Within r²SCAN+rVV10, As2 Bi4 S3 in P-3m1 is found to have a volume of 26.4 A^3/atom. Within a search for surface states (r²SCAN), Mo2 O9 Zn3 in P21/m (remark: may differ on a face or cut of like energy) is found to have a calculated intrusion of empty surface bands into the bulk gap of 0.05 eV, a calculated in-gap extent of occupied surface states above the bulk VBM of 0.16 eV and a calculated total in-gap energy width of surface states of 0.21 eV. The (10-2) surface of YTa3O9 in P21/m was studied in r2SCAN, where its surface energy equals 0.91 J m⁻². Ba4PtO6 in R-3c was studied in HSE06, where its volume equals 17.4 A^3/atom. As measured, Ba4PtO6 (R-3c) has a volume of 17.26 Å³/atom (diffraction).